Formula, Symmetry, Functional, Remark, Result, lab value
BInN2, R3m, PBE0@PBE, -, calculated smallest direct gap 2.450 eV, -
NbPt2S6, C2/m, PBE+D3(BJ), -, E_form -0.57 eV per atom, -
hafnium(IV) silicate (HfSiO4), F-43m, mBJ, -, calculated band gap Eg 8.01 eV, HfSiO4 (amorphous): band gap = 6.0 eV
tetragonal strontium titanium trioxide, -, PBE, without LO-TO splitting, highest-frequency Γ mode without LO–TO splitting 790 cm^-1, "SrTiO3 (cubic perovskite, Pm-3m): highest zone-centre phonon = 544 cm⁻¹ (single crystal, 300 K, infrared ellipsometry)"